Simulation summary

## tetragonal CsAl$_7$Sb$_4$As$_2$Te$_2$ in I-4m2, No. 119
r²SCAN+rVV10 results
cell volume per atom: 29.2 Å³ per atom

## rhombohedral TlPF$_6$ in R-3, No. 148
r²SCAN+rVV10 results
cell volume per atom: 13.7 Å³ per atom
observed: TlPF6 (Pa-3): volume = 15.64 Å³/atom (diffraction)